Simulation summary

According to r²SCAN, AcBaP₂Pd₂ in P3̄m1 has a heat of formation of -1.26 eV per atom.
At the r²SCAN level, AlFe₂Ni₅ in I4/mmm shows a heat of formation of -0.24 eV per atom.
At the r²SCAN level, Cu₁₅Ga in P4/mmm shows a heat of formation of -0.02 eV per atom.
At the r²SCAN level, InPt₂Zn in P4/mmm shows a heat of formation of -0.52 eV per atom.
According to r2SCAN+rVV10, Cl₃H₆N₃ORu in P2₁/c has a heat of formation of -0.65 eV per atom.
At the r²SCAN level, hexagonal Ge₅Y₃ in P6̄2c shows a heat of formation of -0.77 eV per atom.
According to r2SCAN+rVV10, K₂MgSnTe₄ in I4̄2m has a heat of formation of -0.91 eV per atom.
According to r²SCAN, Al₃FePd₂Ti₃ in P6̄2m has a heat of formation of -0.54 eV per atom.
According to r²SCAN, Ga₂O₁₈Se₆Zn₃ in P2₁/c has a heat of formation of -1.22 eV per atom.
According to r²SCAN, B33 HfPt in Cmcm has a heat of formation of -1.22 eV per atom. Experimentally, it has a formation enthalpy of -226 kJ/mol, or -1.171 eV/atom (experimental value quoted from Gachon et al.).
According to r2SCAN+rVV10, CuHfS₃Sn in Pmma has a heat of formation of -0.98 eV per atom.
According to r2SCAN+U, F₆FeHf in P1̄ has a heat of formation of -3.50 eV per atom.